DFT results

V₅Ge₃ (space group I4/mcm)
functional: r2SCAN
energy of formation: -0.42 eV per atom
lab value: formation enthalpy -331.8 kJ/mol (tetragonal, 298 K)

tetragonal CsN₃ (space group I4/mcm)
functional: r²SCANh
theoretical least direct gap: 5.41 eV
theoretical band gap with spin-orbit coupling: 5.41 eV
density: 3.33 g/cm³
energy above competing phases: -16 meV/atom
lab value: density 3.5 g/cm³ (approximate)

ordered AgIn₀.₅Ga₀.₅O₂ (space group P3̄m1)
functional: r2SCAN
shear modulus: 35 GPa
Young's modulus: 98 GPa

NaDyCu6O8 (space group Pm-3)
functional: r²SCAN+U
energy of formation: -1.39 eV per atom

Ge₂Se₃ (space group P3̄m1)
functional: rev-vdW-DF2
energy of formation: -0.21 eV per atom

ordered Mg₁.₅Zn₀.₅Au (space group P3̄m1), (101̄0) surface
functional: r2SCAN
work function: 3.84 eV

Y₄ThAs₅ (space group I4/m)
functional: r2SCAN
net moment: 0.00 μB per atom

CuInTeS (space group I2₁2₁2₁)
functional: HSE06
theoretical band gap: 0.92 eV

rock-salt BeTe
functional: HSE06
theoretical band gap: 0.00 eV
lab value: BeTe (F-43m): band gap 2.8 eV

KBa₂LaF₈ (space group I4/mmm)
functional: HSE06
theoretical band gap: 8.85 eV

Y₂Mo₃Ge₄ (space group Pnma), (011) surface
functional: r2SCAN
surface energy: 1.58 J/m²

HfNiGa (space group P6̄2m)
functional: r2SCAN
theoretical band gap: 0.00 eV

CaSc₂O₄ (space group Cmcm)
functional: PBE0
electronic permittivity: 3.90
lowest optical vibration at Γ: 87 cm⁻¹
highest vibration at Γ, with the longitudinal shift: 722 cm⁻¹

BeZnSi₂As₄ (space group I4̄)
functional: r2SCAN
energy of formation: -0.28 eV per atom

baddeleyite-type LuOF
functional: r2SCAN
Debye mean of the sound speeds: 2.97 km/s
highest sound speed in any direction: 5.50 km/s
lowest sound speed in any direction: 2.04 km/s
acoustic impedance of a polycrystal: 44.4 MRayl
least lattice thermal conductivity at 300 K by Cahill's model: 0.92 W/(m K)

Ni2Ge3O8 (space group C2/m)
functional: r²SCAN+U
theoretical least direct gap: 3.07 eV

Ge2SiSe6 (space group C2/c)
functional: strained cells' stresses (r²SCAN+rVV10)
longitudinal modulus, as AMSET was given it: 43 GPa

Ag2Au3Ga (space group C2/c)
functional: r2SCAN
net moment: 0.00 μB per atom

Li₂CaGeO₄ (space group I4̄2m)
functional: r²SCAN+rVV10
bulk modulus: 98 GPa

alpha-quartz SiO2 (space group P3221)
functional: r²SCAN+rVV10
density: 2.71 g/cm³
energy above competing phases: -378 meV/atom
cohesive energy: 6.56 eV/atom
lab value: density 2.65 g/cm³ (β-quartz (low-temperature, trigonal), 298 K), cohesive energy 1857 kJ/mol (α-quartz, 298 K, atomisation enthalpy at 25 °C)

ordered In₀.₇₅Al₀.₂₅Sb (space group P4̄3m)
functional: HSEsol
energy of formation: -0.21 eV per atom

Ca₃SiO₅ (space group P6₃mc)
functional: r²SCAN, at 300 K with vibrations
volume at 300 K with vibrations by r2SCAN: 13.79 Å³ per atom
lab value: Ca3SiO5 (Cm): volume 13.36 Å³/atom (diffraction)

NaMnCl₄ (space group P2/c)
functional: HSE06
theoretical band gap: 2.57 eV

ordered Hf₀.₇₅Zr₀.₂₅O₂ (space group I4̄2m)
functional: r2SCAN
static permittivity: 91.9

Hf2Ti3C4 (space group C2/m), (001) surface
functional: r2SCAN
surface energy: 2.34 J/m²

ordered RaZr₀.₇₅Ti₀.₂₅O₃ (space group P4/mmm)
functional: G₀W₀@r²SCAN, before the exciton
theoretical band gap by G0W0, before the exciton: 3.50 eV

ordered Ga₀.₂₅Al₀.₇₅Sb (space group P4̄3m)
functional: HSEsol
theoretical least direct gap: 1.29 eV
theoretical band gap with spin-orbit coupling: 0.86 eV
density: 4.63 g/cm³
energy above competing phases: 3 meV/atom

La6IrO12 (space group R-3)
functional: r2SCAN
density: 6.64 g/cm³
energy above competing phases: -12 meV/atom
cohesive energy: 6.54 eV/atom

AlSi3C3N (space group Pm)
functional: at 0 K, r²SCAN
largest clamped Pockels coefficient r: 0.87 pm/V
largest clamped n³r over the permittivity along the field: 1.22 pm/V
clamped n³r in the best direction: 13.2 pm/V

BiCuTe₂ (space group Pnma), (013) surface
functional: r²SCAN+rVV10
surface energy: 0.40 J/m²

SrIr₂O₆ (space group P3̄1m)
functional: r²SCAN+DMFT at 600 K with no U on the anions
remark: as a metal, which may be false
weight of the conductivity under 0.5 eV by DMFT, as a share of the bands': 104 %
daylight transmittance of a 10 nm film by DMFT: 87 %
solar absorptance of a metal's flat surface by DMFT: 71 %
absorption coefficient at 633 nm by DMFT: 5.2 per μm
reflectance at 633 nm by DMFT: 7 %
paramagnet's gap in DMFT's optics: 0.0 eV

La3NbO7 (space group Cmcm)
functional: HSE06
theoretical band gap: 4.46 eV
lab value: La3NbO7 (phase not stated): band gap 3.9 eV (powder)